Calculated properties

Task: estimate the PBEsol+DMFT result for Ti3CrPt12 in P4/mmm.
Answer: largest lasting moment of a d shell in the paramagnet 4.034 μB and largest instantaneous moment of a d shell 4.169 μB

Task: estimate the HSEsol result for an O-on-As substitution (OAs) (site 1 of 7) in In3Al4As7 in Cm (1/21 substitution) (remark: doubtful).
Answer: net spin moment of the cell 0.500 μB and largest spin moment on one atom 0.082 μB

Q: What does SCAN+rVV10 give for Sn substituting for Zn (site 3 of 4) in Mg3RhZn8 in R3m (12.5% Sn) (remark: doubtful)?
A: The density of states within about 0.4 eV of the Fermi level is 0.285 states/eV per atom.

Q: What does DFT (r2SCAN) give for A15 triniobium aluminide?
A: The density of states within about 0.4 eV of the Fermi level is 1.209 states/eV per atom.

Task: estimate the hybrid DFT (HSE06) result for the (010) surface of NbW3Mo8 in Cmmm (14.1 Å film) (remark: doubtful: it includes the strain energy of another functional's geometry).
Answer: surface energy 3.89 J/m2

Task: estimate the DFT (PBEsol) result for the (11-20) face of Pb4SnSeTe4 in R-3m (slab thickness = 9.0 Å).
Answer: ionization potential 4.64 eV

Task: estimate the r2SCAN+rVV10 result for CaZnSi in P6_3/mmc.
Answer: volume 20.8 Å³/atom

Task: estimate the hybrid DFT (HSE06) result for Mn substituting for Fe (next to 2 Se and 4 Te) in Fe2Te3Se in Pm (1 in 8).
Answer: calculated widest gap near the Fermi level 0.608 eV, calculated gap between filled and empty levels 0.608 eV, net spin moment of the cell 1.002 μB and largest spin moment on one atom 2.007 μB

Task: estimate the r2SCAN+SOC result for the (100) face of TaW2Mo8 in C2/m (slab thickness = 11.2 Å).
Answer: work function 3.93 eV

Task: estimate the r2SCAN+D3(BJ) result for a Ge-on-O substitution (GeO) in AgNCO in Cmcm (1/8 substitution).
Answer: calculated widest gap near the Fermi level 0.838 eV and calculated gap between filled and empty levels 0.838 eV
As measured, undoped AgNCO (Cmcm) has an optical gap of 4.0 eV (optical).

Task: estimate the DFT (r2SCAN) result for a Cl-on-Se substitution (Cl_Se) in K2AgVSe4 in Fddd (1/16 substitution).
Answer: calculated widest gap near the Fermi level 0.632 eV and calculated gap between filled and empty levels 0.632 eV

Q: What does PBEsol+D3 give for the (110) surface of rock-salt ZnO in Fm-3m (9.1 Å film)?
A: The calculated band gap is 0.00 eV.
Experiment gives bulk ZnO (phase not stated) a band gap of 3.2 eV (near room temperature).